Computed values

RuCo₂Ni₂ [C2/m]
functional: r²SCAN
cell volume per atom: 11.4 Å3/atom

CaFe2O4-type CaV₂O₄
functional: PBEsol
cell volume per atom: 10.2 Å3/atom
measured: volume 10.54 Å³/atom (diffraction)

BaIrGeO6 [P312]
functional: r²SCAN
cell volume per atom: 14.7 Å3/atom

MnFe3Co3Pt [Pmm2], +0.8% biaxial strain in the (010) plane
functional: BEEF-vdW
cell volume per atom: 12.5 Å3/atom

RbAlBiH [R3m]
functional: PBEsol
cell volume per atom: 28.3 Å3/atom

NbSi [Cmmm]
functional: r²SCAN
cell volume per atom: 15.7 Å3/atom

ordered SnPbSe₀.₅Te₁.₅ [Cmmm], at 2 GPa
functional: TM
cell volume per atom: 30.1 Å3/atom

In4NP2As [P3m1]
functional: GFN1-xTB (tight binding)
cell volume per atom: 24.5 Å3/atom